PET-OMAD-S (machine-learned potential) gives YSi2 (P6/mmm) a formation energy of -0.62 eV per atom.
PET-OMat-S (machine-learned potential) gives Al1 Mo1 Ti2 (Fm-3m, no. 225) a formation energy of -0.32 eV per atom.
DFT (PBE) predicts that Ag1 K5 Se3 (P-62m, no. 189) (remark: doubtful: it includes the strain energy of another functional's geometry) has a formation energy of -0.85 eV per atom.
DFT (PBE) predicts that Cr2 O6 V1 (P-42_1m, no. 113) has a magnetization M of 0.56 μB per atom.
PET-MAD-S 1.6 (machine-learned potential) predicts that Cu4 Ge2 Zr3 (P-62m, no. 189) has a cell volume per atom of 15.8 Å^3/atom.
DFT (PBEsol) predicts that wurtzite CdO (P63mc) (+3% biaxial strain in the (11-20) plane) has an elastic strain energy of 7.519 meV atom⁻¹ and a direction-averaged in-plane stress σip (positive for tension) of 2.740 GPa.
PET-OMat-S (machine-learned potential) predicts that rock-salt SrO has a cell volume per atom of 17.6 Å^3/atom. In the lab, it shows a volume of 17.18 Å³/atom (diffraction).
MACE-MPA-0 (machine-learned potential) gives Al1 Cu4 Ti3 (Im-3m, no. 229) a lowest zone-centre optic mode frequency (negative when imaginary) of -64.73 1/cm.
PET-OMat-S (machine-learned potential) gives Si4C3Ge (Pmm2) (remark: doubtful: it includes the strain energy of another functional's geometry) a formation energy of 0.33 eV per atom.
DFT (PBEsol) predicts that ScInAlGaN4 (P2/m) (remark: doubtful) has an εs of 44.7.
revPBE gives MgPb2S2Se (Immm) (-1.2% biaxial strain in the (001) plane) an elastic strain energy of 2.307 meV atom⁻¹ and a direction-averaged in-plane stress σip (positive for tension) of -1.191 GPa.
PBE+D3(BJ) gives ordered WS0.25Se1.75 (P3m1, no. 156) (+2% (0001) biaxial strain, out-of-plane dimension fixed) an elastic strain energy of 10.67 meV atom⁻¹ and a direction-averaged in-plane stress σip (positive for tension) of 4.484 GPa.